Ca2PdIn (space group P4/mmm), neutral Ca-on-Pd antisite, 32-atom cell; vdW-DF3-opt2; DOS within ~0.4 eV of E$_F$: 0.586 states/eV per atom
AlTi$_2$N (space group P6$_3$/mmc), (10-10) facet, thickness t = 10.3 Å; r²SCAN; surface energy per unit area: 2.8 J m⁻²
TiCu$_2$Rb$_2$S$_4$ (space group P4$_2$/mcm), indium substitutional on titanium (InTi), substitution level 1/4; LDA (remark: doubtful); calculated maximum bandgap in the neighbourhood of the Fermi energy: 1.695 eV; vs expt.: undoped TiCu2Rb2S4 (P42/mcm): band gap 2.19 eV (optical absorption)
Al$_5$V$_4$ (space group I4/mmm), (001) facet, thickness t = 3.5 Å; PET-OMat-S (machine-learned potential); surface energy per unit area: 1.8 J m⁻²